According to r2SCAN meta-GGA, AlCuTeSe (Cc, No. 9) has a D_calc of 5.07 g/cm^3, an energy relative to the most stable decomposition products of 16 meV/atom and a cohesive energy of the solid of 3.65 eV per atom.
According to r2SCAN meta-GGA, the (21-30) surface of InB3O6 (P63mc) has an ionization potential (IP) of 7.5 eV.
At the r2SCAN meta-GGA level, MgCu2-type Pd2Ba shows a bulk modulus B0 of 82 GPa.
At the HSE06 hybrid DFT level, CdGe2O5 (P-1) shows a calculated bandgap of 3.7 eV.
According to r2SCAN meta-GGA, PtHfGe (Pnma, No. 62) has a crystal elongation from the Wulff construction of 1.07, a flatness of the equilibrium crystal shape of 1.076, an area fraction of the dominant facet family in the Wulff shape of 32 %, a surface energy weighted by Wulff facet area fractions of 1.65 J/m², a formation energy E_f of 5 nm NPs of -0.737 eV per atom and a degree of sphericity of the equilibrium crystal habit of 0.93.
According to r2SCAN meta-GGA, Ir2MgPr2 (Immm, No. 71) has a G-modulus of 27 GPa and a Young modulus of 74 GPa.
At the r2SCAN meta-GGA level, MoNi7O16 (P-1, No. 2) shows a volume of 11 Å^3/atom.
According to PBEsol ΔSCF, scaled to measurement, γ-Y2Si2O7 (P21/c) has an estimated position of the lowest-energy 4f–5d absorption of trivalent cerium of 3.67 eV.
According to r2SCAN meta-GGA, Co2FeMn (P4/mmm, No. 123) has a D_calc of 8.28 g/cm^3, an energy relative to the most stable decomposition products of 15 meV/atom, a cohesive energy of the solid of 4.53 eV per atom and a total DOS at the Fermi energy of 0.31 per eV per atom.
According to r2SCAN+U, Ta2Ni4O9 (P-3c1, No. 165) has a bulk modulus B0 of 192 GPa.
At the r2SCAN+U level, Sr2CoMoO6 (C2/m) shows a D_calc of 5.71 g/cm^3 and an energy relative to the most stable decomposition products of -26 meV/atom.
At the r2SCAN meta-GGA level, GdIr2 (Fd-3m) shows a D_calc of 16.62 g/cm^3, an energy relative to the most stable decomposition products of -169 meV/atom, a cohesive energy of the solid of 6.92 eV per atom and a total DOS at the Fermi energy of 0.45 per eV per atom.